At the r2SCANh level, rhombohedral ScZnInO4 [No. 160] (+3% biaxial strain in the (0001) plane) shows a computed smallest direct gap of 3.032 eV. According to PBE+D3(BJ), Zn3InGaO6 [R3m] (+1.5% uniaxial strain along [0001]) has a computed smallest direct gap of 0.883 eV. According to hybrid DFT (HSE06), zinc-blende SiGe [F-43m] has a computed smallest direct gap of 2.519 eV. According to HSE06@PBE, a 2D sheet of In3GaSe4 (+2.4% uniaxial strain in its plane, at right angles to a shortest lattice vector) has a computed smallest direct gap of 2.002 eV. At the PBE+D3 level, tetragonal NaLi2CuO2 [No. 107] shows a computed smallest direct gap of 2.834 eV. Experiment gives MgZnO2 (alloy, P63mc) a band gap of 4.5 eV (film). According to HSE06@PBE, monoclinic MgZnO2 [No. 8] has a computed smallest direct gap of 3.728 eV. At the DFT (LDA) level, orthorhombic LiCaN [No. 62] (+1% biaxial strain in the (001) plane) shows a computed smallest direct gap of 1.526 eV. According to GW (G₀W₀@PBE), tetragonal RbLiMgF4 [No. 123] has a computed smallest direct gap of 9.449 eV. At the GW (G₀W₀@PBE) level, trigonal HfTiS4 [No. 164] (+2.4% uniaxial strain along [0001]) shows a computed smallest direct gap of 1.551 eV. According to WC, HfZrSi2O8 [I-4m2] (at 15 GPa) has a computed smallest direct gap of 5.411 eV. At the HSE03 level, tetragonal CdGeO2 [No. 129] shows a computed smallest direct gap of 2.321 eV. At the AM05 level, rhombohedral PbZnS2 [No. 166] (remark: doubtful: the gap is so narrow that the bands may be crossed or inverted) shows a computed smallest direct gap of 0.137 eV. According to HSE06@PBE, strontianite (SrCO3) [No. 62] has a computed smallest direct gap of 6.542 eV. According to hybrid DFT (HSE06), monoclinic MgZnW2O8 [No. 3] has a computed smallest direct gap of 4.349 eV. According to DFT-PBEsol, monoclinic Ge2Bi2SeTe4 [No. 8] has a computed smallest direct gap of 0.355 eV. At the DFT-PBE level, trigonal ScAl4BN6 [No. 156] shows a computed smallest direct gap of 2.440 eV. At the B3LYP level, monoclinic LiBiV2O7 [No. 5] (+1.6% uniaxial strain along [001]) shows a computed smallest direct gap of 3.925 eV. At the GW (G₀W₀@PBE) level, monoclinic TaNbO5 [No. 6] shows a computed smallest direct gap of 3.748 eV. Experiment gives Zr3N4 (cubic Th3P4 type, I-43d) a band gap of 1.6 eV (direct; spectroscopy combined with theory, soft X-ray spectroscopy). According to DFT-PBE, cubic Zr3N4 [No. 220] has a computed smallest direct gap of 1.698 eV. According to DFT-PBE, cubic La2ScGaO6 [No. 225] has a computed smallest direct gap of 3.007 eV. According to DFT-PBE, CuAu-ordered AlInAs2 [P-4m2] (+2.4% biaxial strain in the (001) plane, other dimensions held) has a computed smallest direct gap of 0.458 eV. At the HSE06@PBE level, berlinite AlPO4 [P3121] (+2% biaxial strain in the (0001) plane, other dimensions held) shows a computed smallest direct gap of 7.384 eV. According to B3LYP, Pb2HfSnO6 [P4/mmm] has a computed smallest direct gap of 4.114 eV. According to HSEsol, monoclinic TiSiC2 [No. 8] (-1.6% biaxial strain in the (001) plane) has a computed smallest direct gap of 1.705 eV. At the DFT (r2SCAN) level, trigonal CaZn2P2 [No. 164] (-3% uniaxial strain along [0001], other dimensions held) shows a computed smallest direct gap of 1.284 eV. Experimentally, Al0.75Ga0.25N (alloy, wurtzite, P63mc) has a band gap of 5.25 eV (film, 300 K, deep-UV photoluminescence). At the GW (G₀W₀@PBE) level, GaAl3N4 [P-43m] (-3% biaxial strain in the (001) plane) shows a computed smallest direct gap of 4.655 eV. According to DFT-PBE, BiCl3 [Pm-3m] has a computed smallest direct gap of 1.254 eV. According to PBE0@PBE, SiC3 [R3m] (+1.5% biaxial strain in the (0001) plane) has a computed smallest direct gap of 4.940 eV. According to HSE06@PBE, tetragonal La2YAl3O9 [No. 123] has a computed smallest direct gap of 5.338 eV. In experiments on ZrO2 (monoclinic, P21/c) at ambient pressure, the smallest direct gap is 5.3 eV (electron energy loss spectroscopy). According to PBE0, cubic ZrO2 [Fm-3m] (at 9 GPa) has a computed smallest direct gap of 6.288 eV. According to HSE06@PBE, tetragonal NaLi2F3 [No. 139] (+2% uniaxial strain along [001], other dimensions held) has a computed smallest direct gap of 9.358 eV. In the lab, CsPbBr1.5Cl1.5 (alloy, Pnma) at ambient pressure shows a band gap of 2.72 eV. At the hybrid DFT (HSE06) level, tetragonal Cs2Pb2Cl3Br3 [No. 115] (at 1 GPa) shows a computed smallest direct gap of 2.166 eV.